r²SCAN+rVV10 gives the (001) surface of Hf2Zn [I4/mmm] an E_surf of 2.00 J/m².
HSE06 predicts that trigonal ordered Ga0.5Al0.5N [P3m1, trigonal] has a computed E_gap of 4.21 eV.
r2SCAN predicts that rhombohedral Ca3IrO6 [R-3, rhombohedral] has a r2SCAN BTE mean free path Λ_50 at 50% thermal conductivity accumulation at 300 K of 68.3 nm and a four-phonon scattering fraction for heat-carrying modes at 300 K from the Boltzmann transport equation with r2SCAN of 2.6 %.
HSE06, on the structure from r²SCAN+U gives iron metagermanate clinopyroxene [C2/c, monoclinic] a high-frequency dielectric constant (HSE06) of 3.65.
r²SCAN+rVV10 predicts that orthorhombic La3NiGa10 [Immm, orthorhombic] has a formation energy of -0.68 eV atom⁻¹.
PBEsol, with HSE06's band energies predicts that tetragonal silver tetrathiotungstate (Ag2WS4) [I-42m, tetragonal] has an electron mobility weighted by the density-of-states effective mass to the power 3/2 of 95 cm²/(V s) and a μ_e ∥ c in a uniaxial crystal of 46 cm²/(V s).
r²SCAN+rVV10 predicts that orthorhombic KLaNb2O7 [Amm2, orthorhombic] has a calculated density of 4.80 g/cm^3, a decomposition energy (negative if stable) of 57 meV atom⁻¹ and a cohesive energy per atom of 6.64 eV atom⁻¹.
r²SCAN, quasi-harmonic to first order predicts that orthorhombic BT4 (BaTi4O9) [Pmmn, orthorhombic] has a r²SCAN orientation-averaged coefficient of linear thermal expansion at 300 K of 8.0 10⁻⁶/K, an average linear thermal expansion coefficient from 300 to 1000 K calculated with r2SCAN of 9.3 10⁻⁶/K, a r2SCAN Grüneisen parameter γ at 300 K of 1.43 and an isochoric temperature derivative of pressure at 300 K from r2SCAN of 3.59 MPa/K. When BaTi4O9 (Pmmn) is measured, the linear thermal expansion coefficient is 9.5 10⁻⁶/K (commercial dielectric resonator ceramic).
r2SCAN gives the (1 1 0) face of tetragonal LaZnAl3 [I4mm, tetragonal] an E_surf of 1.15 J/m².
r2SCAN predicts that monoclinic Sr5Al6 [C2/m, monoclinic] has a formation energy of -0.22 eV atom⁻¹.
Meep, on r²SCAN+U with the gap of HSE06 predicts that orthorhombic YMoO3 [Pnma, orthorhombic] has a polarization extinction ratio (PER) of the wire grid at 193 nm of 40.3 dB and a pass-axis transmittance of the wire grid at 193 nm of 18 %.
r2SCAN gives trigonal MgGeTeO6 [P-31c, trigonal] a largest principal value of the r2SCAN BTE lattice thermal conductivity tensor at 300 K of 14.61 W m⁻¹ K⁻¹ and a lattice thermal conductivity enhancement on isotopic purification at 300 K (r2SCAN) of 3.41 %.
r2SCAN predicts that cubic Sc6Al2N [Fm-3m, cubic] has a shear modulus G of 55 GPa and a Young's modulus of elasticity of 134 GPa.
r2SCAN gives tetragonal AcIr2Sn2 [P4/nmm, tetragonal] a ħω_p (r²SCAN) of 3.68 eV, a ρ(300 K) for 8 nm × 8 nm wire from r2SCAN of 47.3 μΩ cm, a Ziman resistivity ρ_e-ph at T = 77 K (r²SCAN) of 9.57 μΩ cm, a τ_Drude (300 K, r2SCAN) of 8.1 fs, a r2SCAN phonon-limited TCR at 300 K of 0.343 % per K and a resistivity anisotropy ρ_max/ρ_min (r2SCAN) of 3.82.
r2SCAN predicts that the (1 1 0) face of orthorhombic Zr4CN [Imma, orthorhombic] has a work function φ of 3.49 eV.
r²SCAN+rVV10 predicts that cubic Hg6Sb5Br7 [Pa-3, cubic] has a mean atomic volume of 30.9 A^3/atom. In the lab, it shows a volume of 30.36 Å³/atom (diffraction).